DFT results

crystal & space group & case & theory & remark & formation energy from the elements [eV/atom] & measured \\
\hline
cubic nickel aluminum phosphide (NiAlP) & F-43m & - & PBEsol & - & -0.6 & - \\
monoclinic MgAsTe2Br & C2/m & - & r2SCAN & - & -0.7 & - \\
tetragonal potassium indium bromide (K3InBr4) & I4/mmm & - & PBEsol & - & -1.6 & - \\
rhombohedral potassium lead tungsten oxide (K2PbW2O8) & R-3m & - & r2SCAN+rVV10 & doubtful: it includes the strain energy of another functional's geometry & -2.2 & - \\
Ag2AuNTe4 & P-421m & - & r2SCAN & - & 0.4 & - \\
orthorhombic Fr3KBrCl3 & Amm2 & - & r2SCAN & - & -2.1 & - \\
Nb2TaVGe4Sb4 & I4mm & - & r2SCAN & - & -0.3 & - \\
monoclinic Sr2GaSbP & P21/m & - & HSE06 & doubtful: it includes the strain energy of another functional's geometry & -0.9 & - \\
monoclinic hafnium zirconium tantalum selenide (Hf2ZrTaSe8) & Pm & 2D sheet, 1L & vdW-DF-cx & doubtful: it includes the strain energy of another functional's geometry & -1.1 & - \\
tetragonal Mo-Fe compound MoFe4 & I4/mmm & - & r2SCAN & doubtful & 0.1 & - \\
rhombohedral CsRbHCl & R3m & - & PBEsol & - & -1.1 & - \\
cubic copper nickel telluride (Cu3NiTe4) & P-43m & - & PBEsol & - & 0.0 & - \\
Sb6SeTe8 & C2/m & sheet, 1 layer & rev-vdW-DF2 & doubtful: it includes the strain energy of another functional's geometry & 0.0 & - \\
monoclinic Li2H8AsPC2O6 & P21 & - & PBEsol & doubtful: it includes the strain energy of another functional's geometry & -1.1 & - \\
tetragonal zirconium titanium bismuth antimonide (Zr2Ti2BiSb) & I4mm & - & LDA & doubtful: it includes the strain energy of another functional's geometry & -0.5 & - \\
orthorhombic cobalt gallium germanide (Co3Ga2Ge2) & Immm & - & PBEsol & - & -0.3 & - \\
orthorhombic strontium lead fluoride (Sr2PbF6) & Immm & - & PBEsol & - & -3.4 & - \\
rhombohedral InGe6Te8 & R-3 & - & rev-vdW-DF2 & - & 0.0 & - \\
CrPS4 & C2/m & - & rVV10 & - & -0.5 & - \\
Ag2Ti2HfS6 & P-31m & - & PBEsol & - & -1.1 & - \\
tetragonal Ba-Ag compound Ba5Ag & P4/mmm & - & PBEsol+D3(BJ) & doubtful: it includes the strain energy of another functional's geometry & 0.0 & - \\
tetragonal barium strontium tungsten oxide (BaSrW2O8) & I-4 & - & PBEsol & - & -2.7 & - \\
tetragonal indium gallium aluminum antimonide (In2GaAl2Sb5) & I-4m2 & - & r2SCAN & - & -0.2 & - \\
triclinic Pd-Sn compound Pd13Sn2 & P-1 & - & PET-OMat-S (machine-learned potential) & - & -0.3 & - \\
monoclinic iridium silicide (IrSi) & P21/c & - & HSE06 & doubtful: it includes the strain energy of another functional's geometry & -0.8 & IrSi (Pnma): formation enthalpy -127.6 kJ/mol (powder, high-temperature mixing calorimetry) \\
monoclinic hafnium molybdenum silicide (Hf2Mo3Si4) & P21/c & - & r2SCAN & - & -0.7 & - \\
monoclinic thallium indium iodide (Tl3In2I5) & C2/m & - & r2SCAN & - & -0.8 & - \\
NbCoNi3Ag & R3m & - & LDA & - & -0.2 & - \\
tetragonal strontium iridium arsenide (SrIr2As2) & I4/mmm & - & vdW-DF-cx & doubtful: it includes the strain energy of another functional's geometry & -0.6 & - \\
cubic Sb5Se8 & F-43m & - & TM & doubtful: it includes the strain energy of another functional's geometry & -0.2 & - \\
monoclinic Cd2ZnSeTe2 & Cm & - & LDA & doubtful: it includes the strain energy of another functional's geometry & -0.3 & - \\
cubic nickel indium carbide (Ni6In2C) & Fm-3m & - & PBEsol & - & -0.2 & - \\